Y5Te (#123) / DFT (r2SCAN) / volume: 31.1 Å³/atom
CrB4 (#71), uniaxial strain ∥ [100]: +0.8% / hybrid DFT (HSE06) / volume: 7.3 Å³/atom [lab value: unstrained CrB4 (Immm): volume 7.48 Å³/atom (293 K, diffraction)]
TaTi2N3 (#186) / MACE-MPA-0 (machine-learned potential) / volume: 12.1 Å³/atom
Pb2CdTeO6 (#225) / MACE-MPA-0 (machine-learned potential) / volume: 14.6 Å³/atom
AlB4N5 (I-4m2), +2% uniaxial strain along [110] / DFT (r2SCAN) / volume: 6.8 Å³/atom
LuSc3S4F4 (#107), (110) biaxial strain, ε = +2.25% / DFT (LDA) / volume: 13.7 Å³/atom
CrAg8 (I4/mmm) / MACE-MPA-0 (machine-learned potential) / volume: 17.9 Å³/atom
Ta4Ti3 (#191) / DFT (r2SCAN) / volume: 17.7 Å³/atom
Cd4ZnTe5 (I-4m2) / AM05 / volume: 33.6 Å³/atom
Pb3GeO (Imma) / DFT (r2SCAN) / volume: 24.3 Å³/atom
MgCd2HgSe4 (#25) / PET-OMAD-S+D3(BJ) (machine-learned potential) / volume: 26.9 Å³/atom
Eu2Ag6AlGa3 (P-6m2) / DFT (r2SCAN) / volume: 20.3 Å³/atom